First-principles data

formula & space group & case & method & remark & result & experiment \\
\hline
monoclinic AgAlO₂ & C2/m, no. 12 & - & DFT (PBEsol) & - & highest zone-centre vibration of the computed cell 601.9 cm⁻¹ & - \\
monoclinic ordered Ge₁.₅Si₁.₅N₄ & Pm, no. 6 & S substituting for N (S_N) (site 3 of 8), 1 in 16 & DFT (PBEsol) & - & substitution energy 4.2 eV & - \\
rhombohedral ZrSiC₂ & R3m, no. 160 & neutral C interstitial (Cᵢ), 28-atom cell & DFT (r2SCAN) & - & theoretical widest gap near the Fermi level 0.383 eV; theoretical gap between filled and empty levels 0.336 eV & - \\
cubic MgCuIn₄S₈ & F4̄3m, no. 216 & - & DFT (PBE) & doubtful & density of states within about 0.4 eV of the Fermi level 0.315 states/eV per atom & - \\
tetragonal TaP & I4₁md, no. 109 & - & optB88-vdW & - & volume 16 Å³ per atom & - \\
monoclinic Ag₃O₄ & P2₁/c, no. 14 & neutral O-site vacancy (V_O) (site 1 of 2), 28-atom cell, Ag-rich & DFT (PBEsol) & - & defect formation energy 0.9 eV & - \\
tetragonal ordered CsI₀.₅Br₀.₅ & P4/mmm, no. 123 & - & DFT-LDA & - & shear modulus (Hill average) 5.80 GPa; Young's modulus (Hill average) 15.42 GPa; energy of mixing from CsI and CsBr in the Fm-3m structure 19.87 meV/atom; Poisson's ratio (Hill average) 0.330; longitudinal speed of sound in a polycrystal 2.359 km/s; transverse speed of sound in a polycrystal 1.190 km/s & - \\
diamond (C) & - & - & DFT (r2SCAN) & - & volume 6 Å³ per atom & volume = 5.67 Å³/atom (293 K, diffraction) \\